First-principles data

| Formula | Space group | Case | Theory | Remark | Average volume per atom [Å3/atom] | measured |
|---|---|---|---|---|---|---|
| ordered PdSi₀.₅Ge₀.₅ | P2₁, #4 | ε_[010] = -3%, uniaxial | r2SCAN | doubtful: it relaxed to a cell whose proportions differ from the given one's by over 8% | 16 | - |
| WO3 | P4/nmm | -3% biaxial strain in the (001) plane | LDA | - | 13 | unstrained WO3 (P4/nmm): volume = 13.83 Å³/atom (diffraction) |
| Ni₂NBr | P3m1, #156 | pressure: 5 GPa | revPBE | - | 14 | - |
| WS₂ (tungsten disulfide) | P6₃/mmc, #194 | (0001) in-plane biaxial strain of +2.4% | r2SCAN+D3(BJ)-ATM | - | 19 | unstrained WS2 (P63/mmc): volume = 17.68 Å³/atom (diffraction) |
| ZrPtNi₂Si₄ | Pm, #6 | - | r2SCAN | - | 15 | - |
| C15 NbCo₂ | Fd-3m, #227 | (001) in-plane biaxial strain of -3% | PET-OMat-S (machine-learned potential) | - | 12 | unstrained NbCo2 (Fd-3m): volume = 12.95 Å³/atom (diffraction) |
| MgCo2O4 | Pmmn | -2.4% biaxial strain in the (100) plane | PBE | - | 9 | - |
| CdZnSiTe₄ | Ama2, #40 | - | PBEsol | - | 31 | - |
| Sn5Si3 | P3m1 | - | PBEsol | - | 29 | - |
| ordered In₀.₂₅Ga₀.₇₅Te | P3m1, #156 | - | LDA | - | 30 | - |
| CoCu | P4/nmm | - | PET-OMat-S (machine-learned potential) | - | 11 | - |
| Tb₄Mn₅Co₃ | P6₃/mmc, #194 | - | PBE | - | 16 | - |
| Si₅CGe₄ | R3m, #160 | (0001) in-plane biaxial strain of +3% | PBEsol | - | 20 | - |
| Ag₃PS₄ (silver thiophosphate) | Pmn2₁, #31 | - | SevenNet-0 (machine-learned potential) | - | 22 | volume = 21.32 Å³/atom (diffraction) |
| Au | Fm-3m | - | PBE | - | 18 | volume = 16.96 Å³/atom (diffraction) |
| LiAgCl₂ | R-3m, #166 | ε_[1-100] = -1.6%, uniaxial | PBEsol | - | 18 | - |
| InCl (indium(I) chloride) | I4/mmm, #139 | - | rev-vdW-DF2 | - | 34 | InCl (P213): volume = 29.56 Å³/atom (diffraction) |
| wurtzite Si₀.₅Ge₀.₅ | - | ε_[11-20] = +2.4%, uniaxial | PET-OMAD-S (machine-learned potential) | - | 21 | - |
| PdCoNi₆ | R-3m, #166 | - | PET-OMat-S (machine-learned potential) | - | 12 | - |
| ordered Cd₀.₅Zn₀.₅O | P3m1, #156 | - | PBEsol | - | 14 | - |
| Hf₃Nb₂C₅ | R-3m, #166 | - | LDA | - | 12 | - |
| Mn₂Co₂N | P4/mmm, #123 | (110) in-plane biaxial strain of +2% | PBEsol | - | 10 | - |
| spinel cobalt rhodite | - | (001) in-plane biaxial strain of -2.25% | PET-OMat-S (machine-learned potential) | - | 11 | - |
| AgInSeS | I212121 | - | PET-MAD-S 1.6+D3(BJ) (machine-learned potential) | - | 26 | - |
| CdSnO₃ (cadmium metastannate) | R32, #155 | - | PBEsol | - | 13 | - |
| Ag₃Fe | Fm-3m, #225 | - | MACE-MPA-0 (machine-learned potential) | - | 17 | - |
| Ru3NiGeSi3 | Pm | - | PW91 | - | 14 | - |
| MnPtNi6 | P4/mmm | - | PBE | - | 12 | - |
| wurtzite CdSe | P63mc | +0.5% uniaxial strain along [0001] | LDA | - | 27 | unstrained CdSe (P63mc): volume = 28.05 Å³/atom (diffraction) |
| ordered Si₀.₅Ge₀.₂₅Sn₀.₂₅ | Pmm2, #25 | (001) in-plane biaxial strain of +2% | PET-MAD-S 1.6 (machine-learned potential) | - | 25 | - |
| SiCO₄ | P2, #3 | (010) in-plane biaxial strain of -2.4% | CHGNet 0.3.0 (machine-learned potential) | - | 10 | - |
| TiGeSi | Fdd2 | - | r2SCAN | - | 15 | - |